Computed values

Al3 In1 N6 Sc2 (P1, triclinic) was studied in DFT-HSE06, where its calculated E_g^dir equals 4.182 eV and its median energy of optical excitations equals 7.380 eV. Within DFT-HSE06, MgCdS2 (P3m1) is found to have a unit-cell edge length a of 4.098 Å, a c-axis lattice parameter of 6.626 Å, a density of 3.461 g/cm³, an average nearest-neighbor distance ⟨d_NN⟩ of 2.479 Å, a smallest first-neighbour distance of magnesium of 2.456 Å and a longest Mg bond length in the first coordination shell of 2.475 Å. Within DFT-HSE06, Au4 Mo1 (I4/mmm, tetragonal) is found to have a mean atomic volume of 16.9 A^3/atom. Within AM05+SOC, Ag1 Co2 Nb1 (Fm3̄m, cubic) is found to have a density of states within about 0.2 eV of the Fermi energy of 0.466 states/eV per atom. YNi2B2 (Fddd) (+2% uniaxial strain along [001], other dimensions held) was studied in r²SCAN+SOC, where its density of states within about 0.2 eV of the Fermi energy equals 0.551 states/eV per atom. ordered Zr₀.₅Ti₁.₅CoNiGe₂ (Pm, monoclinic) (P = 3 GPa) was studied in DFT-r2SCAN, where its mean atomic volume equals 13.9 A^3/atom. Fe₂B (diiron boride) (I4/mcm, tetragonal) (+2.4% (001) biaxial strain, out-of-plane dimension fixed) was studied in r²SCAN+rVV10, where its density of states within about 0.2 eV of the Fermi energy equals 0.482 states/eV per atom, its spin polarization near the Fermi level equals -54.54 % and its highest spin moment of any atom equals 2.515 Bohr magnetons. Experimentally, unstrained Fe2B (tetragonal CuAl2-type, I4/mcm) has an ordered moment of 1.9 μB (for Fe). Within MS-B86bl, Ir1 Pt1 (R3̄m, rhombohedral) is found to have a mean atomic volume of 14.4 A^3/atom. Ge2 Ir1 Ni1 Sc1 (I4̄m2, tetragonal) (at the lattice parameters of ScCoNiGe₂) was studied in DFT-r2SCAN, where its calculated bandgap equals 0.00 eV. Within MACE-MPA-0 (machine-learned potential), Co3 Ga1 Ge2 (P6/mmm, hexagonal) is found to have a c44 of 76.72 GPa, a Poisson's ratio ν_H in the Hill approximation of 0.272, a longitudinal wave velocity of the polycrystalline aggregate of 5.893 km/s, a transverse acoustic velocity v_T in polycrystalline form of 3.300 km/s and a Debye temperature from elastic constants of 454.4 K. Within DFT-PBEsol, Al2 Ga1 Mn1 (P6₃/mmc, hexagonal) (uudd state) is found to have a mean atomic volume of 14.5 A^3/atom. Co5 In2 Ni1 (R3m, rhombohedral) (biaxially strained by +1% in the (101̄0) plane) was studied in DFT-PBEsol, where its mean atomic volume equals 13.2 A^3/atom. Within DFT-PBEsol, ordered CaAl₁.₅Ga₂.₅ (C222, orthorhombic) is found to have a mean atomic volume of 19.5 A^3/atom. A15 Mo₃Ga (Pm3̄n, cubic) was studied in DFT-r2SCAN, where its unit-cell edge length a equals 4.946 Å, its density equals 9.818 g/cm³ and its average nearest-neighbor distance ⟨d_NN⟩ equals 2.546 Å. Measurements on it find a = 4.943 Å (β-W type). Mn1 Nb1 Zn4 (F4̄3m, cubic) was studied in DFT (LDA), where its total magnetic moment per atom equals 0.12 μB/atom. Within DFT-HSE06, Cs3 Ga1 O6 Tl2 (C2/m, monoclinic) (biaxially strained by +0.75% in the (010) plane) is found to have a calculated bandgap of 2.39 eV.